Crystal  Symmetry  measured  Functional  Calculated Eg [eV]
RbLaTa2O7  P4/mmm  band gap 3.88 eV (powder, diffuse reflectance)  revPBE  2.32